Simulation summary

NaLiZnS₂ [P3m1, trigonal]; DFT-LDA; calculated energy gap: 1.6 eV [experiment: NaLiZnS2 (alloy, P-3m1): band gap 3.41 eV (UV-Vis transmission)]
Lu3FeO6 [Cmc21]; HSE06 hybrid DFT; calculated energy gap: 4.1 eV